{"compound": "monoclinic silver chromium niobium sulfide Ag2Cr3NbS8", "space_group": "C2", "method": "DFT-HSE06", "calculated least direct gap [eV]": 0.51}
{"compound": "tetragonal copper aluminum selenide", "space_group": "P4_2/m", "method": "DFT-HSE06", "calculated least direct gap [eV]": 3.92, "calculated band gap with spin-orbit coupling [eV]": 3.38, "measured": "CuAlSe2 (I-42d): band gap 2.67 eV (direct), band gap 2.67 eV (295 K)"}
{"compound": "tetragonal radium lanthanum palladium oxide RaLa2PdO5", "space_group": "P4/mbm", "method": "DFT-HSE06", "calculated least direct gap [eV]": 4.24, "calculated band gap with spin-orbit coupling [eV]": 4.18, "calculated least direct gap with spin-orbit coupling [eV]": 4.22}
{"compound": "AgVCl6", "space_group": "R-3", "method": "DFT-HSE06", "calculated least direct gap [eV]": 1.29, "calculated band gap with spin-orbit coupling [eV]": 1.25}
{"compound": "orthorhombic cesium cadmium gold sulfide CsCdAuS2", "space_group": "Cmme", "method": "DFT-HSE06", "calculated least direct gap [eV]": 3.31, "calculated band gap with spin-orbit coupling [eV]": 2.94, "calculated least direct gap with spin-orbit coupling [eV]": 3.10, "measured": "CsCdAuS2 (phase not stated): band gap 3.0 eV"}
{"compound": "monoclinic strontium europium rhenium oxide Sr2EuReO6", "space_group": "P2_1/c", "method": "DFT-HSE06", "calculated least direct gap [eV]": 0.63}
{"compound": "monoclinic C3H7NO5", "space_group": "P2_1/c", "method": "DFT-HSE06", "calculated least direct gap [eV]": 6.59, "calculated band gap with spin-orbit coupling [eV]": 6.57}
{"compound": "tetragonal CuAsO4", "space_group": "I4_1md", "method": "DFT-HSE06", "calculated least direct gap [eV]": 2.03}
{"compound": "orthorhombic zinc vanadium oxide ZnV3O8", "space_group": "Iba2", "method": "DFT-HSE06", "calculated least direct gap [eV]": 2.97}
{"compound": "monoclinic rubidium terbium plutonium sulfide Rb2Tb2PuS6", "space_group": "C2/m", "method": "DFT-HSE06", "remark": "4f levels left out", "calculated least direct gap [eV]": 2.22}
{"compound": "trigonal actinium palladium tantalum oxide AcPdTaO6", "space_group": "P-31c", "method": "DFT-HSE06", "calculated least direct gap [eV]": 3.50, "calculated band gap with spin-orbit coupling [eV]": 3.42, "calculated least direct gap with spin-orbit coupling [eV]": 3.44}
{"compound": "triclinic mercury molybdenum chloride HgMoCl5", "space_group": "P-1", "method": "DFT-HSE06", "calculated least direct gap [eV]": 3.32}
{"compound": "triclinic Li4HP5O15", "space_group": "P-1", "method": "DFT-r2SCAN", "calculated least direct gap [eV]": 6.81}
{"compound": "C16H30N2NiO10", "space_group": "P-1", "method": "r2SCAN+rVV10", "calculated least direct gap [eV]": 3.04}
{"compound": "triclinic C15H14N4O4", "space_group": "P-1", "method": "DFT-HSE06", "calculated least direct gap [eV]": 2.61, "calculated band gap with spin-orbit coupling [eV]": 2.56}
{"compound": "triclinic TlInP2Se6", "space_group": "P-1", "method": "DFT-HSE06", "calculated least direct gap [eV]": 2.35, "calculated band gap with spin-orbit coupling [eV]": 2.15, "calculated least direct gap with spin-orbit coupling [eV]": 2.29}
{"compound": "C30H40CoN6", "space_group": "P-1", "method": "DFT-HSE06", "calculated least direct gap [eV]": 3.83}
{"compound": "tetragonal copper cadmium gallium selenide CuCd2GaSe4", "space_group": "I-42m", "method": "DFT-HSE06", "calculated least direct gap [eV]": 1.37, "calculated band gap with spin-orbit coupling [eV]": 1.34}
{"compound": "monoclinic rubidium lithium lead chloride RbLiPbCl4", "space_group": "P2_1/m", "method": "DFT-HSE06", "calculated least direct gap [eV]": 5.06, "calculated band gap with spin-orbit coupling [eV]": 4.38, "calculated least direct gap with spin-orbit coupling [eV]": 4.43}
{"compound": "monoclinic sodium cerium plutonium bromide Na2CePuBr8", "space_group": "P2/m", "method": "DFT-HSE06", "calculated least direct gap [eV]": 3.47}
{"compound": "trigonal cesium tin vanadium bromide CsSnVBr6", "space_group": "P312", "method": "DFT-HSE06", "calculated least direct gap [eV]": 1.08, "calculated band gap with spin-orbit coupling [eV]": 1.01}
{"compound": "monoclinic BaPb2O2S", "space_group": "P2_1/m", "method": "DFT-HSE06", "calculated least direct gap [eV]": 3.18, "calculated band gap with spin-orbit coupling [eV]": 2.88, "calculated least direct gap with spin-orbit coupling [eV]": 3.01}
{"compound": "monoclinic sodium lead cerium selenide Na2Pb3CeSe6", "space_group": "C2/m", "method": "DFT-HSE06", "calculated least direct gap [eV]": 1.48, "calculated band gap with spin-orbit coupling [eV]": 1.19, "calculated least direct gap with spin-orbit coupling [eV]": 1.31}
{"compound": "orthorhombic Sr-Zn-Bi compound Sr2ZnBi2", "space_group": "Pbcm", "method": "DFT-HSE06", "calculated least direct gap [eV]": 0.64, "calculated band gap with spin-orbit coupling [eV]": 0.17, "calculated least direct gap with spin-orbit coupling [eV]": 0.17}